Calculated properties

Task: estimate the PBE result for a 2D sheet of zinc chloride (ZnCl2).
Answer: lattice constant a 3.597 Å, mean distance to the nearest neighbour 2.489 Å, height between the outermost atoms 2.743 Å, shortest distance from Zn to its first shell of neighbours 2.489 Å and longest distance from Zn to its first shell of neighbours 2.489 Å

Task: estimate the PBEsol result for chalcopyrite copper indium diselenide (space group I-42d) (under biaxial strain of +1.5% in the (001) plane, other dimensions fixed).
Answer: mean distance to the nearest neighbour 2.475 Å, shortest distance from Se to its first shell of neighbours 2.419 Å and longest distance from Se to its first shell of neighbours 2.642 Å

Q: What does PBE give for orthorhombic Nb2RuIrO8 (space group Cmmm) (under uniaxial strain of +3% in the [010] direction, other dimensions fixed)?
A: The mean distance to the nearest neighbour is 2.026 Å, the shortest distance from O to its first shell of neighbours is 2.006 Å and the longest distance from O to its first shell of neighbours is 2.106 Å.

As measured, TiO2 (rutile, P42/mnm) at ambient pressure has a density of 4.17 g/cm³.
Task: estimate the PBE result for TiO2 (space group Fd-3m) (at 3 GPa).
Answer: lattice constant a 8.317 Å, density 1.844 g/cm³, mean distance to the nearest neighbour 1.801 Å, shortest distance from O to its first shell of neighbours 1.801 Å, longest distance from O to its first shell of neighbours 1.801 Å and change in volume -3.066 %

Task: estimate the HSE06@PBE result for In4Ga4SSe7 (space group P3m1) (at 4 GPa).
Answer: computed band gap 1.30 eV

Q: What does PBEsol give for SiWO5 (space group I4mm) (at 20 GPa)?
A: The lattice constant a is 4.865 Å, the lattice constant c is 7.796 Å, the density is 5.253 g/cm³, the mean distance to the nearest neighbour is 1.663 Å, the longest distance from Si to its first shell of neighbours is 1.663 Å and the change in volume is -11.08 %.

Task: estimate the PBE result for δ′-niobium nitride (space group P63/mmc) (optimized from the NiAs prototype).
Answer: density of states within about 0.2 eV of the Fermi level 0.305 states/eV per atom, mean Fermi velocity 4.610 10⁵ m/s and energy relative to the rocksalt structure -20.48 meV/atom

As measured, SiO2 (P3121) has a highest zone-centre phonon of 1157 cm⁻¹ (1.5 K, infrared reflectivity fit).
Q: What does rigid-ion Morse (force field) give for trigonal silica (SiO2) (space group P3121) (remark: without LO-TO splitting)?
A: The top optical phonon is 1052 cm-1.